First-principles data

Within HSE06, tetragonal BiOI (remark: it relaxed far from the starting structure) is found to have a calculated band-gap energy of 2.31 eV. Measurements on it find a band gap of 1.8 eV (PbFCl type, approximate).

Within DD-r2SCANH with spin-orbit coupling, lorándite TlAsS2 (r2SCAN+rVV10 optimized structure) is found to have a calculated band-gap energy of 2.31 eV. Experimentally, it has a band gap of 1.8 eV (lorandite).

Within HSE06, CdFe2O4 spinel ferrite (cell and ions relaxed in r2SCAN+U) is found to have a calculated band-gap energy of 3.39 eV. In experiments on CdFe2O4 (Fd-3m), the band gap is 2.3 eV.

Within LDA, NaInTe2 (I4/mcm, #140) is found to have a calculated band-gap energy of 0.46 eV.

demicheleite-(Cl) (BiSCl) (r2SCAN+rVV10 optimized structure) was studied in DD-r2SCANH with spin-orbit coupling, where its calculated band-gap energy equals 2.21 eV. In the lab, BiSCl (Pnma) shows a band gap of 1.9 eV (powder).

Within PBE0, Ba2Cu3O4Cl2 (I4/mmm, #139) is found to have a calculated band-gap energy of 2.86 eV.

Within PBE0, SrHfO3 (Pnma, #62) is found to have a calculated band-gap energy of 6.62 eV. Measurements on SrHfO3 (Pnma) find a band gap of 6.1 eV (film, spectroscopic ellipsometry).

Within LDA, Mn2Al3Si3O11(OH)3 (P21/m) is found to have a calculated band-gap energy of 2.01 eV.

Within LAK, Ba3V2O8 (R-3m, #166) is found to have a calculated band-gap energy of 4.26 eV. Experiment gives it an optical gap of 4.0 eV (rhombohedral, fundamental absorption boundary, optical absorption).

Within r2SCAN0, sulvanite Cu3NbSe4 (P-43m, #215) is found to have a calculated band-gap energy of 3.10 eV. When Cu3NbSe4 (P-43m) is measured, the band gap is 2.14 eV (powder, optical absorption).

Within HISS, tetragonal BaWO4 (using the r²SCAN-relaxed structure) is found to have a calculated band-gap energy of 7.12 eV.

Within PBE+D3, CeRhAs (Pnma) is found to have a calculated band-gap energy of 0.00 eV.

CsYTe3O8 (R-3) (on the r2SCAN structure) was studied in r2SCAN0, where its calculated band-gap energy equals 5.66 eV.

chalcocyanite (CuSO4) was studied in r2SCAN0, where its calculated band-gap energy equals 5.43 eV.

Within G0W0@PBE, orpiment (As2S3) (r2SCAN+rVV10 optimized structure) is found to have a calculated band-gap energy of 2.77 eV. Experimentally, As2S3 (P21/c) has a band gap of 2.5 eV (monoclinic).

Ba3P3O10Cl (Pca21) was studied in AM05, where its calculated band-gap energy equals 5.47 eV.